Computed values

1. TiFeSi (space group P-62m, hexagonal), NSP calculation: PBE rigidity modulus 95 GPa, Young's modulus 243 GPa
2. Lu2BiZrO4 (space group P4/mmm): r2SCAN density ρ 9.41 g/cm³, E_compound − E_competing phases 45 meV atom⁻¹, atomization energy per atom 6.65 eV/atom, density of states at the Fermi level 0.06 per eV per atom
3. RuBeP (space group F-43m): r2SCAN formation energy -0.13 eV/atom
4. Li2ZrO3 (space group C2/m): r2SCAN calculated VBM–CBM gap 4.72 eV [observed: Li2ZrO3 (C2/c): smallest direct gap = 5.5 eV (powder, UV-vis diffuse reflectance)]
5. NiCr2Se4 (space group C2/m): r2SCAN volume 19.1 Å3/atom
6. cubic CaFeO3: r2SCAN maximum local magnetic moment 3.05 μB, saturation magnetisation μ_0M_s 0.84 T, unsigned degree of spin polarisation at EF 11 %, energy advantage of parallel spin alignment over the best alternative arrangement 72 meV per magnetic atom [observed: CaFeO3 (Pnma): ordered moment = 3.5 μB (for Fe, the larger of two Fe moments, in a spiral model, at 15 K, by neutron diffraction, on a powder)]
7. SrV2O6 (space group Cmce, orthorhombic): r2SCAN+rVV10 K0 22 GPa
8. LiCuO2 (space group P21/c, monoclinic): r2SCAN density ρ 4.63 g/cm³, E_compound − E_competing phases 57 meV atom⁻¹, atomization energy per atom 4.01 eV/atom
9. RbPb2 (space group Imma, orthorhombic): r2SCAN net spin moment 0.00 Bohr magnetons per atom
10. ordered TaSb0.25As0.75 (space group Pmm2, orthorhombic): r2SCAN rigidity modulus 91 GPa, Young's modulus 233 GPa
11. YRe2Si2C (space group P4/mmm, tetragonal): r2SCAN calculated VBM–CBM gap 0.00 eV
12. FeAs2O6 (space group P-31m): r2SCAN+U K0 163 GPa
13. LaMnO3 (space group P21/c), transition: Curie: r2SCAN+U linear response mean-field Curie temperature from linear-response theory 734 K, linear-response Curie–Weiss temperature ΘCW 733 K, linear-response magnon bandwidth W 183 meV, spin wave stiffness coefficient calculated by the linear-response method 257 meV Å² [observed: LaMnO3 (Pnma): Curie-Weiss temperature = 40 K]
14. Ra2AcPaO6 (space group Fm-3m): r2SCAN net spin moment 0.00 Bohr magnetons per atom
15. LiBaNbS4 (space group I-4, tetragonal): r2SCANh calculated VBM–CBM gap 2.74 eV
16. TiSBr (space group P21/m): r2SCAN maximum local magnetic moment 0.57 μB, saturation magnetisation μ_0M_s 0.00 T, unsigned degree of spin polarisation at EF 0.0 %, energy advantage of parallel spin alignment over the best alternative arrangement -20 meV per magnetic atom
17. Y5O4F7 (space group Aem2, orthorhombic): r2SCAN0 calculated VBM–CBM gap 7.65 eV
18. HSi2O3Cl (space group P3): r2SCAN+rVV10 net spin moment 0.00 Bohr magnetons per atom
19. AuGaBr4 (space group C2221, orthorhombic): HSE06 calculated VBM–CBM gap 3.71 eV
20. KNbO3 (space group Amm2): PBE net spin moment 0.00 Bohr magnetons per atom
21. NaLaW2O8 (space group I4/m): r2SCAN density ρ 6.58 g/cm³, E_compound − E_competing phases 64 meV atom⁻¹, atomization energy per atom 6.32 eV/atom
22. Fe3Ti4O13 (space group Cm): r2SCAN+U maximum local magnetic moment 3.84 μB, saturation magnetisation μ_0M_s 0.25 T, unsigned degree of spin polarisation at EF 73 %, energy advantage of parallel spin alignment over the best alternative arrangement -11 meV per magnetic atom
23. TiTaNb (space group I4mm): PBE K0 147 GPa
24. Li3Sc2CuGa2 (space group I-42d, tetragonal): r2SCAN volume 15.2 Å3/atom